DFT results

* Zr3CN, (0001) film, about 10 Å thick, with O for the outermost C: DFT-PBEsol work function 4.2 eV
* CoFe, (010) film, about 8 Å thick ({110} on the underlying cubic axes), with Al for the outermost Fe: optB86b-vdW work function 4.8 eV
* rhodium monosilicide (P2$_1$/c, No. 14), (010) surface plane, 6.9 Å film: DFT-PBEsol work function 4.6 eV
* TaSeTe (R3m, No. 160), isolated sheet, 4 layers: PBE+D3(BJ) (remark: doubtful) work function 5.1 eV
* Ti$_2$W$_3$ (C2/m, No. 12), (100) surface plane, 19.3 Å film: DFT-PBEsol work function 4.4 eV
* Fe$_5$Ni (Cmmm, No. 65), (010) surface plane, 5.9 Å film: DFT-PBEsol work function 5.0 eV
* AlB2-type LuB2 (P6/mmm), (11-20) surface, 6.4 Å film: rev-vdW-DF2 work function 3.8 eV
* 2H-vanadium(IV) telluride, isolated sheet, 2 layers: DFT (LDA) work function 5.3 eV [measured: VTe2 (P-3m1): work function 4.7 eV (film, 1 layer, (001) face, 300 K, synchrotron photoemission)]
* iron sulfarsenide (P2$_1$/c, No. 14), (001) surface plane, 5.3 Å film: DFT-PBE (remark: doubtful) work function 4.9 eV
* TaW2Mo (C2/c), (001) surface, 6.8 Å film: DFT-PBEsol work function 4.8 eV
* CoCuAl2 (P4/mmm), (110) surface, 4.0 Å film: DFT-r2SCAN (remark: doubtful) work function 4.7 eV
* GeCrTe$_3$, $\mathrm{V_{Cr}}^{0}$ center in a sheet, 30-atom cell: DFT (LDA) work function 5.3 eV